First-principles data

pyroxene-type BiGaO3 by HSE → calculated minimum direct band gap 3.18 eV, D_calc 7.74 g/cm3, formation energy ΔE_cp relative to the most competing phases 15 meV per atom
YTiO3F (space group C2/m) by HSE → calculated minimum direct band gap 5.34 eV
NdOSe (space group Cmce) by HSE (remark: 4f levels left out) → calculated minimum direct band gap 2.23 eV, calculated band-gap energy (incl. SOC) 1.21 eV
chalcopyrite AgAlSe2 (space group I-42d) by HSE → calculated minimum direct band gap 2.34 eV; vs measured: band gap = 2.55 eV (chalcopyrite)
radium indium oxide Ra3In4O9 (space group R-3m) by HSE → calculated minimum direct band gap 2.77 eV, calculated band-gap energy (incl. SOC) 2.74 eV
ZrH2As2O6 (space group P-3m1) by HSE → calculated minimum direct band gap 6.09 eV
scheelite-type YVO4 (space group I41/a) by HSE → calculated minimum direct band gap 4.40 eV, calculated band-gap energy (incl. SOC) 4.40 eV; vs measured: YVO4 (I41/amd): optical gap = 3.78 eV (at an unstated temperature, by optical absorption, on a single crystal), band gap = 3.8 eV
zircon-type ScAsO4 (space group I41/amd) by HSE → calculated minimum direct band gap 6.00 eV, calculated band-gap energy (incl. SOC) 6.00 eV
indium vanadium oxide InVO4 (space group P-1) by HSE → calculated minimum direct band gap 4.95 eV, D_calc 4.33 g/cm3, formation energy ΔE_cp relative to the most competing phases 13 meV per atom; vs measured: InVO4 (phase not stated): density = 4.61 g/cm³ (crystalline phase)
GeSCl2 (space group Pnna) by HSE → calculated minimum direct band gap 4.47 eV
lutetium vanadium oxide LuVO4 (space group Cmcm) by HSE → calculated minimum direct band gap 4.86 eV; vs measured: LuVO4 (I41/amd): band gap = 3.76 eV (optical absorption)
Ca2Bi intermetallic (space group I4/mmm) by r2SCAN+rVV10 → calculated minimum direct band gap 0.27 eV, calculated band-gap energy (incl. SOC) 0.12 eV
niobium oxide Nb4O5 (space group P42/nmc) by r2SCAN+rVV10 → calculated minimum direct band gap 0.38 eV
actinium manganese oxide Ac2MnO5 (space group Pnma) by HSE → calculated minimum direct band gap 4.02 eV
post-perovskite CaSnO3 by HSE → calculated minimum direct band gap 4.32 eV, calculated band-gap energy (incl. SOC) 4.32 eV; vs measured: CaSnO3 (orthorhombic perovskite, Pnma): band gap = 4.4 eV
gallium aluminum nitride GaAl2N3 (space group Cmc21) by HSE → calculated minimum direct band gap 4.80 eV, D_calc 4.29 g/cm3, formation energy ΔE_cp relative to the most competing phases 2 meV per atom; vs measured: GaAl2N3 (alloy, P63mc): band gap = 4.87 eV (film, optical transmittance and reflectance)